* MgBe2H6 [P21/c]: DFT (r2SCAN) average volume per atom 10 Å³/atom
* phosphorus(V) nitride [Pna21]: DFT (r2SCAN) bulk modulus B 90 GPa; vs experiment: P3N5 (Imm2): bulk modulus 116 GPa (powder, synchrotron XRD in a diamond anvil cell to 32.6 GPa)
* η-Mn3N2 [I4/mmm]: DFT (r2SCAN) shear modulus G 93 GPa, elastic modulus (E) 228 GPa
* Fe6SiB [P21/m], (210) slab: DFT (r2SCAN) γ_surf 2.2 J/m2
* RaBiO3 [R-3]: DFT (r2SCAN) net magnetization 0.0 μ_B/atom
* silicon(IV) oxide [I-42d]: DFT (r2SCAN) calculated bandgap energy 6.6 eV; vs experiment: SiO2 (amorphous, fused silica): band gap 9.0 eV (298 K)
* CuCdO2 [I41/amd]: r2SCAN+U calculated minimum direct energy gap 1.04 eV
* YSnON [R3m]: r2SCAN+rVV10 volumetric mass density 5.63 g/cc, energy relative to the most stable decomposition products 244 meV per atom, cohesion energy 5.60 eV atom⁻¹
* Y4Co3TiO14 [R-3m]: r2SCAN+U bulk modulus B 202 GPa
* Y3RuSb4 [R-3m]: r2SCAN+rVV10 average volume per atom 27 Å³/atom
* BiInNbTe5 [P63mc]: r2SCAN+rVV10 average volume per atom 31 Å³/atom
* Y3BiO6 [Pm]: r2SCAN+rVV10 calculated bandgap energy 2.3 eV
* Ti4MnIn2Al [P4/mmm], (113) surface: DFT (r2SCAN) work function φ 4.2 eV
* Nb2VMn3 [R-3m]: DFT (r2SCAN) volumetric mass density 7.80 g/cc, energy relative to the most stable decomposition products 24 meV per atom, cohesion energy 4.61 eV atom⁻¹, Fermi-level density of states 0.74 per eV per atom
* V2MoSe6 [P63/mmc]: r2SCAN+rVV10 (remark: the magnetic order is undecided) net magnetization 0.0 μ_B/atom
* Hf2Mn2Fe2Si5 [Ibam], double counting: fixed, kelvin: 600: PBEsol+DMFT at 600 K with a fixed double counting proportion of states on the magnetic ions at the poorer edge of the DMFT band gap, defined as 0 if the gap is absent or set by a broad band 0.00 %
* Cu5O4F [P2/c]: DFT (r2SCAN) calculated bandgap energy 0.0 eV
* AgScS2 [I41md]: hybrid DFT (HSE06) calculated minimum direct energy gap 2.56 eV, calculated band-gap energy (incl. SOC) 1.52 eV
* Cu11V4O16 [P-4m2]: DFT (r2SCAN) volumetric mass density 5.35 g/cc, energy relative to the most stable decomposition products 39 meV per atom, cohesion energy 4.85 eV atom⁻¹, Fermi-level density of states 0.32 per eV per atom
* Cu2FeGaTe4 [P-4m2]: hybrid DFT (HSE06) calculated bandgap energy 1.0 eV
* SrNiC [C2/m]: DFT (r2SCAN) E_form 0.1 eV atom⁻¹
* Sr2YCrO5 [P4/nmm]: r2SCAN+U E_form -3.1 eV atom⁻¹
* GeMo2O7 [P21]: r2SCAN+rVV10 (remark: the magnetic order is undecided) maximum atomic magnetic moment μ_max 0.09 Bohr magnetons, μ_0M 0.00 T, absolute value of the spin polarization at E_F 1 %, energy by which FM order is favored over the best competing order 0.0 meV per magnetic atom
* FeScAlVN4 [Pc]: DFT (r2SCAN) maximum atomic magnetic moment μ_max 3.23 Bohr magnetons, μ_0M 0.00 T, energy by which FM order is favored over the best competing order -41 meV per magnetic atom